First-principles data

According to DFT-r2SCAN, monoclinic Na3VBr6 (#5) has an energy of formation of -1.64 eV per atom.
At the DFT-r2SCAN level, monoclinic Cu3ScIn2O6 (#12) (remark: doubtful) shows a hole mass (harmonic mean over directions) of 2.910 m_e.
At the r²SCAN-L level, cubic PtIn (#221) shows a density of states within about 0.4 eV of the Fermi level of 0.366 states/eV per atom.
According to SevenNet-0 (machine-learned potential), a neutral Ca-on-Ba antisite (CaBa) (site 2 of 2) in tetragonal ordered Ba0.75Ca0.25F2 (#139) (24-atom cell, from the pure elements) has a defect formation energy of 0.39 eV.
According to DFT-PBEsol, a (100) slab of SrPd2Sb2 (about 14 Å thick, with Ni for the outermost Pd) has a density of states within about 0.2 eV of the Fermi level of 0.498 states/eV per atom.
At the r²SCAN+SOC level, monoclinic Pd7SeTe8 (#8) (far pair) (remark: doubtful: it includes the strain energy of another functional's geometry) shows an interaction energy of the pair (negative for attraction) of 0.018 eV.
At the DFT-PBEsol level, Re incorporated on the Y sublattice (ReY) in cubic YB6 (#221) (1 in 8) shows a density of states within about 0.4 eV of the Fermi level of 0.130 states/eV per atom.
At the DFT-HSE06 level, a (10-10) slab of hexagonal ZrRh3Ge2 (#194) (7.3 Å film) shows a work function of 4.69 eV.
According to r²SCAN+D3(BJ)-ATM+SOC, a (0001) slab of Ni3Ti-type TiPt3 (6.7 Å film) has a work function of 5.24 eV. Experiment gives TiPt3 (Pm-3m) a work function of 5.02 eV (single crystal, (111) face, ultraviolet photoelectron spectroscopy).
According to PET-MAD-S 1.6 (machine-learned potential), tetragonal Cd2SPo (#122) has a volume of 31.1 Å³ per atom.
According to DFT-HSE06, güggenite (MgCu2O3) has a density of states within about 0.4 eV of the Fermi level of 0.227 states/eV per atom.
At the DFT-r2SCAN level, monoclinic Cu2GeS3 (Cc) shows a mean distance from Cu to its 4 nearest neighbours of 2.286 Å.